First-principles data

crystal	symmetry	system	theory	remark	volume per atom [Å3/atom]	experiment
AlAsGaIn2P3	Cm, #8	under biaxial strain of -0.5% in the (010) plane	MACE-MPA-0+D3(BJ) (machine-learned potential)	-	23.4	-
Al3CuPd2	P-3m1, #164	-	r²SCAN	-	13.8	-
AsGa2InP2	I-4m2, #119	pressurized to 1.5 GPa	PET-MAD-S 1.6 (machine-learned potential)	-	22.4	-
Cu3S5Sc3Se	P31m, #157	-	SOGGA	doubtful: it relaxed to a cell whose proportions differ from the given one's by over 8%	19.7	-
BaN3Re	Cmcm, #63	-	r²SCAN	-	16.3	-
AsAuGe	C2, #5	-	r²SCAN	-	21.7	-
AsFrNa2S4	I-42m, #121	-	r2SCAN+D3(BJ)	-	28.4	-
GeSi3TaTi	C2, #5	-	HISS	-	14.4	-
Ag2SSnTe2	P3m1, #156	-	PET-MAD-S 1.6 (machine-learned potential)	-	24.5	-
BaSe4W	I41/amd, #141	under biaxial strain of -2% in the (001) plane	PBEsol	-	33.9	-
PdSnBi2	Cmmm	-	PET-OMat-S (machine-learned potential)	-	28.1	-
TiW	Amm2, #38	-	SevenNet-0 (machine-learned potential)	-	16.2	-
L12 Pd3Ti	Pm-3m, #221	+1.5% [111] uniaxial strain	MEAM (force field)	-	15.0	unstrained Pd3Ti (Pm-3m): volume = 13.94 Å³/atom (diffraction)
Pd3W	P63/mmc, #194	-	HSE06	-	14.7	-
LiGaS2	I-42d	-	r²SCAN	doubtful: two programs disagree under PBEsol	20.0	LiGaS2 (Pna21): volume = 20.01 Å³/atom (diffraction)
Hf2V3Pt	R-3m	+0.75% uniaxial strain along [0001]	HSE06	-	16.2	-
SnHg3ZnS5	R3m	-	r²SCAN	-	25.9	-
CaInP	P3m1, #156	-	PBEsol	-	25.2	-
AsB	R-3m, #166	-	r2SCAN+D3(BJ)	-	13.7	AsB (F-43m): volume = 13.63 Å³/atom (diffraction)
Co2NiSi3	P4/mmm, #123	-	PET-OMAD-S (machine-learned potential)	-	10.6	-
HfNb5	C2/m, #12	-1.5% [100] uniaxial strain	PBEsol	-	18.1	-
Ru3Ti	P63/mmc, #194	-	r2SCAN+SOC	-	14.0	-
Bi2CeLi3	P-3m1, #164	under biaxial strain of +1.5% in the (10-10) plane	HSE06	-	24.3	unstrained Bi2CeLi3 (P-3m1): volume = 23.63 Å³/atom (200 K, diffraction)
PRbZn	P-6m2, #187	-	r²SCAN	-	26.1	-
MoNbTa2	F-43m, #216	-	PET-OMAD-S (machine-learned potential)	-	16.9	-
Ga2In3P3Sb2	R3m, #160	+1% [1-100] uniaxial strain	PBEsol0+SOC	-	26.3	-
Hf2ZrGa3	Cmmm	+1.5% biaxial strain in the (001) plane	rMS-RPBEl	-	18.6	-
AsH2SbSr2	Pm, #6	-	r²SCAN	-	24.5	-
CuHfTiW	Imm2, #44	-	r²SCAN	-	16.3	-
AgMo6Pt	Pm-3, #200	-	LDA	-	15.0	-
B2NRh2Sr	I4/mmm, #139	pressurized to 5 GPa	PBEsol	-	12.0	-
In2Te2BrI	Cm	-	r2SCAN+D4	-	38.3	-